Computed values

Experiment gives bulk Cs2TeCl6 (Fm-3m) an optical gap of 3.15 eV (powder, 300 K, UV-vis absorption). HSE predicts that the (1 1 1) surface of vacancy-ordered double perovskite cesium hexachlorotellurate(IV) (thickness t = 6.2 Å) has a calculated bandgap energy of 3.71 eV.
As measured, Ni (Fm-3m) has a saturation moment per atom of 0.62 μB (ground state). GGA-PBEsol predicts that face-centered cubic nickel has a net magnetization of 0.62 μB per atom.
r²SCAN gives an atomically thin sheet of Ga2TeSe (remark: doubtful) an ionization potential (IP) of 5.29 eV.
revPBE gives the zinc blende beryllium telluride(1 1 0) surface (thickness t = 9.9 Å) a surface energy of 0.41 J/m2.